First-principles data

compound, symmetry, system, lab value, method, volume per atom [Å³ per atom]
SrTlBr3, "R3c, #161", -, -, BEEF-vdW, 41.6
Ga6RhSr, "P4/mmm, #123", -, -, GGA-PBEsol, 18.8
wurtzite AlSb, -, -0.75% biaxial strain in the (0001) plane, unstrained AlSb (F-43m): volume = 28.86 Å³/atom (diffraction), r²SCAN, 29.2
Ba2Mg2Se3S, Pmm2, -, -, r²SCAN, 28.0